{"compound": "InGa2", "space_group": "I4/mmm, no. 139", "method": "HSE", "volume [Å³/atom]": 21.3}
{"compound": "AgH2PO4", "space_group": "Fdd2, no. 43", "method": "HSE", "volume [Å³/atom]": 10.9}
{"compound": "MgLaNi2Ga2", "space_group": "P-3m1, no. 164", "system": "ε_biax = +2.4% in the (0001) plane", "method": "r²SCAN", "volume [Å³/atom]": 18.6}
{"compound": "FrAg2CuTe2", "space_group": "C2/m, no. 12", "method": "GGA-PBEsol", "volume [Å³/atom]": 36.7}
{"compound": "PbSiO3", "space_group": "P2/c", "expt.": "volume 14.93 Å³/atom (diffraction)", "method": "GGA-PBEsol", "volume [Å³/atom]": 14.9}
{"compound": "PbSn4S5", "space_group": "C2/m, no. 12", "method": "r²SCAN", "volume [Å³/atom]": 24.9}
{"compound": "Mg4LaGe3", "space_group": "P4/mmm", "method": "r²SCAN", "volume [Å³/atom]": 22.0}
{"compound": "CuGaBr4", "space_group": "I-4, no. 82", "method": "GGA-PBEsol", "volume [Å³/atom]": 29.1}
{"compound": "C8H9NOS", "space_group": "P-1", "system": "at 4.5 GPa", "expt.": "C8H9NOS (P-1) at ambient pressure: volume 10.35 Å³/atom (223 K, diffraction)", "method": "r²SCAN+D3(BJ)", "volume [Å³/atom]": 8.0}
{"compound": "Ta3In2Te6", "space_group": "R32, no. 155", "method": "r²SCAN", "volume [Å³/atom]": 28.9}
{"compound": "Au5Zn3", "space_group": "P4/mmm, no. 123", "system": "ε_biax = +1% in the (001) plane", "method": "GGA-PBEsol", "volume [Å³/atom]": 15.8}
{"compound": "C6F8O4", "space_group": "P-1, no. 2", "system": "under 3 GPa pressure", "method": "HSE06+D3", "volume [Å³/atom]": 10.5}
{"compound": "TiNbCo5Al", "space_group": "Pmm2", "method": "HSE", "volume [Å³/atom]": 11.8}
{"compound": "CoPdSi4", "space_group": "P4/mmm, no. 123", "method": "LAK", "volume [Å³/atom]": 14.3}
{"compound": "Ta3Mo4", "space_group": "I4mm, no. 107", "method": "r²SCAN", "volume [Å³/atom]": 16.6}
{"compound": "NbCo2Ag", "space_group": "Pm-3m", "method": "PET-OMat-S (machine-learned potential)", "volume [Å³/atom]": 14.2}
{"compound": "CrPt6Ga", "space_group": "P4/mmm", "method": "MACE-MPA-0 (machine-learned potential)", "volume [Å³/atom]": 15.2}
{"compound": "YLu2Au3", "space_group": "P4/mmm", "method": "SevenNet-l3i5 (machine-learned potential)", "volume [Å³/atom]": 22.6}
{"compound": "C8H10N2Se6", "space_group": "P1, no. 1", "method": "rVV10", "volume [Å³/atom]": 13.7}
{"compound": "InSbSeTe2", "space_group": "R3m", "system": "at 6 GPa", "method": "r²SCAN+D3(BJ)", "volume [Å³/atom]": 26.6}
{"compound": "tetragonal diplatinum silicide", "system": "uniaxial [110] strain of -1%", "expt.": "unstrained Pt2Si (I4/mmm): volume 15.49 Å³/atom (diffraction)", "method": "PET-OMat-S (machine-learned potential)", "volume [Å³/atom]": 15.7}
{"compound": "MgCd2Sn2Te5", "space_group": "R-3m, no. 166", "method": "GGA-PBEsol", "volume [Å³/atom]": 28.4}
{"compound": "hafnium titanate", "space_group": "Cmmm, no. 65", "method": "HSE", "volume [Å³/atom]": 11.3}
{"compound": "C8H6N2O2Te4", "space_group": "P-1, no. 2", "method": "r²SCAN+D3(BJ)", "volume [Å³/atom]": 14.6}
{"compound": "C8H12Cl4N4O2V2", "space_group": "P-1, no. 2", "system": "under 2 GPa pressure", "expt.": "C8H12Cl4N4O2V2 (P-1) at ambient pressure: volume 13.76 Å³/atom (120 K, diffraction)", "method": "r²SCAN+rVV10", "volume [Å³/atom]": 11.3}
{"compound": "MgPb2Sn2Te5", "space_group": "R3m", "method": "TM", "volume [Å³/atom]": 31.1}
{"compound": "KNaPH", "space_group": "P3m1", "system": "+3% uniaxial strain along [11-20]", "method": "r²SCAN", "volume [Å³/atom]": 23.4}
{"compound": "tantalum tetrafluoride", "space_group": "I4/mmm, no. 139", "method": "r²SCAN+rVV10", "volume [Å³/atom]": 12.8}
{"compound": "Hf4S", "space_group": "Pm-3m, no. 221", "method": "r²SCAN", "volume [Å³/atom]": 21.6}
{"compound": "Nb15Mo", "space_group": "Cmmm, no. 65", "method": "GGA-PBEsol", "volume [Å³/atom]": 17.3}
{"compound": "Ag2Li2TiS4", "space_group": "I-42m, no. 121", "system": "uniaxial [001] strain of -1%", "method": "GGA-PBEsol", "volume [Å³/atom]": 20.1}
{"compound": "Zn4S3Te", "space_group": "R3m, no. 160", "system": "under 6 GPa pressure", "method": "GGA-PBEsol", "volume [Å³/atom]": 19.8}